{"formula": "Zn3NiGd2", "sg": "Pmm2", "xc": "MACE-MPA-0 (machine-learned potential)", "bulk modulus [GPa]": 61}
{"formula": "YCoZn4", "sg": "F-43m", "case": "at 7.5 GPa", "xc": "PBE0", "computed band gap [eV]": 0.69}
{"formula": "Ni2CoGe", "sg": "F-43m", "xc": "SevenNet-0 (machine-learned potential)", "elastic constant C11 [GPa]": 172.0, "elastic constant C12 [GPa]": 184.5, "elastic constant C44 [GPa]": 92.63}
{"formula": "PtRu9", "sg": "P-6m2", "xc": "MACE-MPA-0 (machine-learned potential)", "bulk modulus [GPa]": 335}
{"formula": "Ni3N2", "sg": "R-3c", "xc": "PET-OMat-S (machine-learned potential)", "formation energy [eV/atom]": 0.40}
{"formula": "Ga2MgS2Se2", "sg": "P1", "xc": "evGW0@r2SCAN", "computed smallest direct gap [eV]": 3.944}
{"formula": "barium disilicide (BaSi2)", "sg": "P4_332", "case": "biaxially strained by -0.75% in the (001) plane", "xc": "PBEsol", "energy relative to the unstrained cell [meV/atom]": 0.850, "mean in-plane stress, positive in tension [GPa]": -0.694}
{"formula": "Zr4Pt4SnGeSi2", "sg": "Pm", "xc": "r2SCAN", "remark": "doubtful", "electron effective mass [m_e]": 1.07}
{"formula": "Mn2Sb3", "sg": "R-3c", "xc": "HSE06", "density of states within about 0.2 eV of the Fermi level [states/eV per atom]": 0.450, "spin polarisation near the Fermi level [%]": -10.15, "largest spin moment on one atom [μB]": 3.522}
{"formula": "R-niobium pentoxide", "xc": "HSE06", "lattice constant a [Å]": 12.83, "lattice constant b [Å]": 3.814, "lattice constant c [Å]": 3.979, "density [g/cm³]": 4.535, "mean distance to the nearest neighbour [Å]": 1.842, "β of the conventional cell [°]": 90.63, "measured": "Nb2O5 (monoclinic): density = 4.6 g/cm³"}
{"formula": "NiCo4Ru2", "sg": "R3m", "xc": "MACE-MPA-0 (machine-learned potential)", "bulk modulus [GPa]": 223}
{"formula": "Ni3La2", "sg": "Cmce", "case": "uniaxially strained by +1% along [001]", "xc": "MACE-MPA-0 (machine-learned potential)", "volume [Å³/atom]": 19.4, "measured": "unstrained Ni3La2 (Cmce): volume = 19.68 Å³/atom (diffraction)"}
{"formula": "CoFe4", "sg": "C2/m", "xc": "LDA", "magnetic moment [μB/atom]": 2.20}
{"formula": "GeNH6F", "sg": "R3m", "xc": "DD-RSH-CAM", "computed band gap [eV]": 8.89}
{"formula": "RhCo4Ir3", "sg": "P4mm", "case": "at p = 6 GPa", "xc": "HLE17", "magnetic moment [μB/atom]": 1.13}
{"formula": "ZnTe", "sg": "F-43m", "xc": "PBEsol", "computed smallest direct gap [eV]": 1.271, "measured": "band gap = 2.26 eV (bulk)"}
{"formula": "Ba2ZnO3", "sg": "Immm", "case": "+2% uniaxial strain along [100]", "xc": "rigid-ion Morse (force field)", "remark": "doubtful: it relaxed to a cell whose proportions differ from the given one's by over 8%", "volume [Å³/atom]": 17.7, "measured": "unstrained Ba2ZnO3 (C2/c): volume = 17.36 Å³/atom (diffraction)"}
{"formula": "lithium orthoniobate (Li3NbO4)", "sg": "I4/mmm", "xc": "GW (G0W0 from r2SCAN)", "computed band gap [eV]": 2.81}
{"formula": "Ga5P2AsSb2", "sg": "I-4m2", "xc": "PBEsol+D3", "formation energy [eV/atom]": -0.22}
{"formula": "Hg5Se4Te", "sg": "R3m", "xc": "PBEsol", "formation energy [eV/atom]": -0.18}
{"formula": "TiZrSc6O2", "sg": "Cm", "xc": "PBEsol+DMFT", "largest lasting moment of a d shell in the paramagnet [μB]": 0.504, "largest instantaneous moment of a d shell [μB]": 1.758, "mass enhancement of the quasiparticles": 1.107}
{"formula": "double perovskite NbLa2LiO6", "case": "uniaxially strained by -0.5% along [001]", "xc": "r2SCAN", "lattice constant a [Å]": 5.611, "lattice constant b [Å]": 5.784, "lattice constant c [Å]": 9.653, "density [g/cm³]": 6.126, "mean distance to the nearest neighbour [Å]": 2.082, "shortest distance from La to its first shell of neighbours [Å]": 2.387, "measured": "NbLa2LiO6 (P21/c): a = 5.603, b = 5.763 Å (3.5 K, neutron powder diffraction, on the paper's own axes)"}
{"formula": "Sn4CuAuPd2", "sg": "P-31m", "xc": "HSE06", "remark": "doubtful: it includes the strain energy of another functional's geometry", "formation energy [eV/atom]": -0.36}
{"formula": "CuAgBaSe2", "sg": "Cmme", "xc": "SevenNet-l3i5+D3(BJ) (machine-learned potential)", "volume [Å³/atom]": 23.7}
{"formula": "AlB6N7", "sg": "R3", "xc": "PBEsol", "electron effective mass [m_e]": 0.80}
{"formula": "Pt2Ag3Ti3", "sg": "R-3m", "xc": "HSE06", "density of states within about 0.2 eV of the Fermi level [states/eV per atom]": 0.550}
{"formula": "GaMn2Ta", "sg": "P4/mmm", "case": "biaxially strained by +2.4% in the (001) plane", "xc": "LDA", "density of states within about 0.2 eV of the Fermi level [states/eV per atom]": 0.789, "mean Fermi velocity [10⁵ m/s]": 2.318, "spin polarisation near the Fermi level [%]": -68.67, "largest spin moment on one atom [μB]": 1.003, "magnetocrystalline anisotropy (positive for an easy axis) [meV/atom]": 0.238, "magnetocrystalline anisotropy per volume (positive for an easy axis) [MJ/m³]": 2.943}
{"formula": "Mg3BeS2Se2", "sg": "R3m", "xc": "PET-MAD-S 1.6+D3(BJ) (machine-learned potential)", "shear modulus (Hill average) [GPa]": 22.12, "Young's modulus (Hill average) [GPa]": 58.93, "elastic constant C11 [GPa]": 92.43, "elastic constant C12 [GPa]": 40.42, "elastic constant C13 [GPa]": 36.63, "elastic constant C33 [GPa]": 116.2}
{"formula": "AlRu4Nb2Ti", "sg": "R-3m", "case": "ordered R-3m structure with 50% unlike-atom pairs", "xc": "r2SCAN", "computed band gap [eV]": 0.00}
{"formula": "Sn6AgPd", "sg": "R-3", "xc": "PBEsol", "density of states within about 0.2 eV of the Fermi level [states/eV per atom]": 0.431, "shear modulus (Hill average) [GPa]": 12.65, "Young's modulus (Hill average) [GPa]": 35.63, "elastic constant C11 [GPa]": 92.48, "elastic constant C12 [GPa]": 69.26, "elastic constant C13 [GPa]": 56.62}
{"formula": "Zr2Hf2O", "sg": "P4/mmm", "xc": "SCAN", "computed band gap [eV]": 0.00}
{"formula": "Li2InICl2", "sg": "I-42m", "xc": "r2SCAN", "electron effective mass [m_e]": 0.60}